{"formula": "InP", "sg": "P4/nmm", "xc": "PBE+D3", "remark": "doubtful: it includes the strain energy of another functional's geometry", "ΔHf [eV atom⁻¹]": 0.11, "measured": "InP (F-43m): formation enthalpy -88.7 kJ/mol, or -0.46 eV/atom (298 K)"}
{"formula": "WSSe", "sg": "P3̄m1", "case": "2D sheet, 1 monolayer", "xc": "r2SCAN+D3(BJ)", "average electron effective mass [mₑ]": 0.33}
{"formula": "W3MoO12", "sg": "P4", "case": "Ta substituting for W (site 1 of 3), 1 in 6", "xc": "PBE", "remark": "doubtful", "net spin magnetization integrated over the cell [μB]": 0.000, "largest atomic spin magnetic moment [μB]": 0.000}
{"formula": "W₃Ge₂Si₄", "sg": "Fmm2", "case": "neutral tungsten monovacancy (VW) (next to 2 Ge and 8 Si), 27-site supercell", "xc": "r2SCAN", "near-Fermi-level density of states (DOS, window half-width ≈ 0.4 eV) [states/eV per atom]": 0.160}
{"formula": "fluorite CdF₂", "sg": "Fm3̄m", "case": "(111) slab, thickness t = 19.0 Å", "xc": "PBEsol", "remark": "doubtful: it includes the strain energy of another functional's geometry", "specific surface energy [J/m2]": 0.62}
{"formula": "InAlO₃", "sg": "R3c", "xc": "SevenNet-l3i5 (machine-learned potential)", "stiffness matrix element C44 [GPa]": 83.15}
{"formula": "Sb3GaSe4Te2", "case": "sheet", "xc": "BLYP", "remark": "doubtful", "conduction band minimum below the vacuum level [eV]": 4.38}
{"formula": "B2PN", "case": "sheet", "xc": "PBEsol", "ionization potential (IP) [eV]": 4.85}
{"formula": "Bi₂O₂S", "sg": "P3̄m1", "case": "neutral bismuth monovacancy (VBi), 30-site supercell", "xc": "PBEsol", "computed largest eigenvalue gap in the neighborhood of the Fermi level [eV]": 1.911, "computed HOMO-LUMO energy gap ΔEHL [eV]": 0.000}
{"formula": "InGa3AlBP6", "sg": "P1", "xc": "GFN1-xTB (tight binding)", "speed of sound (shear waves, polycrystal) [km s⁻¹]": 3.343, "Debye temperature from elastic wave velocities [K]": 403.9}
{"formula": "W₂MoSi₆", "sg": "Fmmm", "case": "(010) slab, thickness t = 11.8 Å", "xc": "PBE", "WF [eV]": 4.48}
{"formula": "IrSbS", "sg": "Pmn2₁", "xc": "LDA", "computed bandgap [eV]": 0.45}
{"formula": "YOI", "case": "oxygen-site fluorine (FO) in a sheet, 1 in every 8 substituted", "xc": "PBE", "remark": "doubtful", "WF [eV]": 2.77}
{"formula": "LiGaS₂", "sg": "I4̄2d", "xc": "PBEsol", "computed bandgap [eV]": 2.91, "measured": "LiGaS2 (Pna21): band gap 4.15 eV"}
{"formula": "FePd", "sg": "R3̄m", "case": "(101̄0) slab, thickness t = 3.9 Å", "xc": "PBE", "specific surface energy [J/m2]": 1.60}
{"formula": "TiSnS₄", "sg": "C2/m", "xc": "PBE+D3(BJ)", "V/N [A^3/atom]": 20.4}
{"formula": "NaCoF₄", "sg": "Cmmm", "case": "fluorine-site oxygen (OF) (next to 1 Co), 12.5% O doping", "xc": "HSE06", "computed HOMO-LUMO energy gap ΔEHL [eV]": 3.614, "net spin magnetization integrated over the cell [μB]": 7, "largest atomic spin magnetic moment [μB]": 3.294}
{"formula": "Ti₂PbC MAX phase", "case": "titanium-site hafnium (HfTi), 1 in every 16 substituted", "xc": "PBEsol", "substitutional energy [eV]": 0.02}
{"formula": "ZnSnO₃", "sg": "C2/m", "case": "(100) slab, thickness t = 12.6 Å", "xc": "HSE06@PBE", "computed smallest direct gap [eV]": 2.260, "measured": "bulk ZnSnO3 (R-3): optical gap 3.7 eV (at an unstated temperature, by optical absorption)"}
{"formula": "AgCoAl", "sg": "I4mm", "case": "(110) slab, thickness t = 6.1 Å", "xc": "PBE", "remark": "doubtful: it includes the strain energy of another functional's geometry", "specific surface energy [J/m2]": 1.58}
{"formula": "InGa₅As₆", "sg": "Pm", "case": "arsenic-site germanium (GeAs) (site 2 of 6), 1 in every 24 substituted", "xc": "PBEsol", "lattice parameter a [Å]": 7.021, "b-axis length [Å]": 4.048, "unit cell dimension c [Å]": 9.928, "doped-site bond distance d_avg, averaged over the 4 nearest neighbours [Å]": 2.422, "volume change per atom [%]": 0.016}
{"formula": "WGeSi", "sg": "I4mm", "case": "(110) slab, thickness t = 11.5 Å", "xc": "rSCAN", "WF [eV]": 4.38}
{"formula": "WMo₂", "sg": "Fmmm", "case": "(001) slab, thickness t = 6.7 Å", "xc": "PBEsol", "WF [eV]": 4.72}
{"formula": "PbCdSeTe", "sg": "R3m", "case": "(11-20) surface, 6.4 Å film", "xc": "PET-OMAD-S (machine-learned potential)", "specific surface energy [J/m2]": 0.29}
{"formula": "NbSSe", "sg": "P6₃mc", "case": "2D sheet, 1 monolayer", "xc": "r2SCAN", "remark": "doubtful", "WF [eV]": 5.77}
{"formula": "fcc Ir", "sg": "Fm3̄m", "case": "neutral lattice vacancy (VIr), 27-atom cell, chemical potentials of the pure elements", "xc": "GFN1-xTB (tight binding)", "defect formation energy [eV]": -0.49, "measured": "Ir (Fm-3m): vacancy formation energy 1.97 eV"}
{"formula": "TiTaSi₄", "sg": "F222", "case": "neutral titanium on the tantalum site (TiTa), 36-atom cell, chemical potentials of the pure elements", "xc": "r2SCAN", "defect formation energy [eV]": -0.29}
{"formula": "MgCu₂ZrC₂", "sg": "P4/mmm", "case": "carbon-site nitrogen (NC), 25% N doping", "xc": "PBE", "lattice parameter a [Å]": 4.592, "unit cell dimension c [Å]": 3.784, "doped-site bond distance d_avg, averaged over the 2 nearest neighbours [Å]": 1.914, "volume change per atom [%]": -1.293}
{"formula": "Ba₄TiSn₃O₁₂", "sg": "Im3̄m", "xc": "rigid-ion Morse (force field)", "compression modulus [GPa]": 156}
{"formula": "Fe₂CoNi", "sg": "P4/mmm", "xc": "LDA", "net spin moment [μ_B/atom]": 1.16}
{"formula": "PbSbAsO₆", "sg": "P312", "xc": "PBE", "compression modulus [GPa]": 103}
{"formula": "Ti₂Pt₃Se₁₀", "sg": "P3̄m1", "case": "neutral selenium monovacancy (VSe) (site 1 of 5), 45-site supercell", "xc": "LDA", "near-Fermi-level density of states (DOS, window half-width ≈ 0.4 eV) [states/eV per atom]": 0.377}